Simulation summary

Crystal  Space group  Case  Method  Remark  Result  measured
alpha-NbPd3  -  ε_biax = +0.8% in the (100) plane  r2SCAN meta-GGA  -  lattice constant c 8.093 Å; density 11.12 g/cm³; mean distance to the nearest neighbour 2.758 Å; shortest distance from Nb to its first shell of neighbours 2.758 Å; longest distance from Nb to its first shell of neighbours 2.827 Å; strain normal to the (100) plane -1.008 %  unstrained NbPd3 (D022, I4/mmm): a = 3.895, c = 7.913 Å
Al2InGaO6  R3  -  SevenNet-0+D3(BJ) (machine-learned potential)  -  volume 9.8 Å³ per atom  -
rutile titanium dioxide  -  uniaxial [001] strain of -2.4%, laterally clamped  PBE+U  doubtful  electron effective mass 0.86 electron masses  unstrained TiO2 (anatase, I41/amd): electron mass 1 m_e (approximate)
La3Si2  P4/mbm  -  r2SCAN meta-GGA  -  lattice constant a 7.937 Å; lattice constant c 4.483 Å; density 5.562 g/cm³; mean distance to the nearest neighbour 2.908 Å  a = 7.87, c = 4.5 Å, density 5.633 g/cm³ (X-ray)
GeSi3  P-4m2  -4.5% biaxial strain in the (001) plane, other dimensions held  DFT (PBEsol)  -  lowest optical phonon at the zone centre (negative if imaginary) 83.80 cm⁻¹  -
NiCo2Se4  Fd-3m  -  DFT (PBEsol)  -  density of states within about 0.4 eV of the Fermi level 0.501 states/eV per atom  -
HfS2  Fd-3m  -1% biaxial strain in the (111) plane  DFT (PBE)  -  electron effective mass 0.31 electron masses  -
w-BN  P63mc  +1.6% biaxial strain in the (11-20) plane  vdW-DF-cx  -  volume 6.1 Å³ per atom  unstrained BN (F-43m): volume 5.91 Å³/atom (diffraction)
MnCl2 (manganese(II) chloride)  P-3m1  -  DFT (PBEsol)  not the ground state  largest spin moment on one atom 4.471 μB  -
FeCoGeSi  P21  -  DFT (PBE)  -  formation energy -0.33 eV per atom  -
CaCl2-type VO2  Pnnm  -  PET-OMat-S (machine-learned potential)  doubtful: it relaxed to a cell whose proportions differ from the given one's by over 8%  energy relative to the C2/m structure -22.33 meV/atom  -
TaMnPb2Si2  C2/m  -  DFT (PBEsol)  -  formation energy 0.31 eV per atom  -
AuGaF4  Cmmm  in the AuAlF4 lattice  r²SCAN+D3(BJ)  -  mean distance to the nearest neighbour 1.944 Å; mean distance from the Ga site to its 6 nearest neighbours 1.878 Å  -
ordered Sn0.5Ge0.5S  Pmn21  -  rVV10  -  volume 24.1 Å³ per atom  -
SrSc2NbO6  R32  P = 1.5 GPa  PET-OMat-S (machine-learned potential)  -  volume 13.0 Å³ per atom  -
In2ZrN2S2  P-6m2  P = 2 GPa  DFT (PBE)  -  change in volume -1.758 %  -
Bi2RuFeO6  R3  uniaxial strain ε = +1.6% along [0001]  r2SCAN meta-GGA  -  magnetic moment 0.60 μB per atom  -
Ta2O5 (tantalum pentoxide)  Pmmn  -  vdW-DF2  -  energy relative to the I4/mmm structure -147.0 meV/atom  -
3R-molybdenum disulfide  -  ε_biax = +1.5% in the (0001) plane  PBE+D3(BJ)  without LO-TO splitting  highest zone-center phonon 456 cm⁻¹  unstrained MoS2 (P63/mmc): highest zone-centre phonon 470 cm⁻¹ (300 K, infrared reflectivity)
NbMo2  P-3m1  -  r²SCAN+rVV10  -  volume 16.4 Å³ per atom  -
Ca3Sn2O7  Cmcm  -  DFT (PBEsol)  -  formation energy -2.45 eV per atom  -
AgIn  P-6m2  +4.5% biaxial strain in the (0001) plane  r²SCAN+rVV10  -  calculated band gap 0.00 eV  -
Ni5Al3  Cmmm  -3% biaxial strain in the (001) plane  PET-OMat-S (machine-learned potential)  -  energy relative to the unstrained cell 19.55 meV/atom; mean in-plane stress, positive in tension -9.462 GPa  -
ordered Ge0.125Si0.875C  R3m  under biaxial strain of +1.6% in the (0001) plane, other dimensions fixed  GFN1-xTB (tight binding)  -  hole mass (harmonic mean over directions) 0.984 m_e  -